Computed values

[SCAN] ordered BaZr0.5Ti0.5O3 (space group Amm2) (remark: doubtful: it includes the strain energy of another functional's geometry): formation energy = -3.6 eV/atom
[DFT (PBEsol)] Rh (metallic rhodium): elastic constant C44 = 211.7 GPa, Poisson's ratio (Hill average) = 0.253, longitudinal speed of sound in a polycrystal = 6.468 km/s, transverse speed of sound in a polycrystal = 3.718 km/s, elastic Debye temperature = 516.3 K [lab value: C44 184 GPa (fcc, 300 K), Poisson's ratio 0.26 (polycrystal, 295 K), longitudinal speed of sound 6190 m/s, transverse speed of sound 3470 m/s, Debye temperature 478 K (calorimetric, low-temperature limit)]